Crystal & Symmetry & System & measured & Method & Remark & Result \\
\hline
GaAl$_4$P$_5$ & I-4 & - & - & PBEsol & - & bulk modulus 87 GPa \\
antiferrodistortive SrTiO$_3$ & - & - & band gap = 3.22 eV (perovskite, single crystal, 8 K, photoluminescence) & AM05 & - & computed max. energy gap near E$_F$ 1.945 eV; computed electronic gap between occupied and empty levels 1.945 eV \\
PtPd$_2$(001) surface & I4/mmm & d$_{slab}$ = 17.8 Å & - & PBEsol & - & electronic density of states near the Fermi level (within about 0.2 eV) 2.141 states/eV per atom \\
TaW3Si8 & Cmmm & (010) surface, 3.9 Å film & - & PBEsol & - & vacuum work function 4.5 eV \\
BiSb7S6Se6 & - & sheet & - & LDA & doubtful & E$_{vac}$ − E$_{CBM}$ 4.9 eV \\
GeSi$_3$ & P3m1 & $\mathrm{V_{Ge}}^{0}$ defect (site 1 of 3), 48 atoms per supercell & - & AM05 & doubtful & net μ$_{spin}$ per cell 0.110 μB; maximum local spin moment 0.019 μB \\
Sn$_2$STe & R-3m & $\mathrm{Se_{S}}$ defect, substituted fraction x = 1/7 & - & r²SCAN & - & substitution energy E$_{sub}$ -0.1 eV \\
rock-salt CrN & Fm-3m & (110) surface, 4.3 Å film & - & WC & not the ground state & electronic density of states near the Fermi level (within about 0.2 eV) 0.735 states/eV per atom; spin polarization near the Fermi level 55.73 %; maximum local spin moment 2.464 μB \\
AlBAs$_2$(11-20) surface & R3m & d$_{slab}$ = 16.4 Å & - & PW91 & doubtful: it includes the strain energy of another functional's geometry & surface energy per unit area 0.5 J/m2 \\
CaAl$_2$CGe & P3m1 & - & - & PBE & - & electronic density of states near the Fermi level (within about 0.4 eV) 0.187 states/eV per atom \\
TiTaRe$_2$ & Fm-3m & $\mathrm{V_{Ti}}^{0}$ defect, 32 atoms per supercell & - & r²SCAN & - & electronic density of states near the Fermi level (within about 0.4 eV) 0.678 states/eV per atom \\
MoIr & P-6m2 & (11-20) surface, 6.9 Å film & - & SCAN & - & vacuum work function 4.4 eV \\
MgBC & P-6m2 & - & - & PBEsol & - & electronic density of states near the Fermi level (within about 0.4 eV) 0.172 states/eV per atom \\
TaMoCo$_6$ & Amm2 & - & - & MACE-MPA-0 (machine-learned potential) & - & mean atomic volume 12 Å³/atom \\
ZrTi3N4 & Cmmm & - & - & LDA & - & electronic density of states near the Fermi level (within about 0.4 eV) 0.415 states/eV per atom \\
2H-SnS$_2$ & - & two-dimensional (2D) nanosheet, 2-layer-thick film & SnS2 (P-3m1): ionisation energy = 6.44 eV (single crystal, 300 K, slight surface contamination, possible band bending, XPS) & PBE0@PBE & - & ionization potential (IP) 7.6 eV \\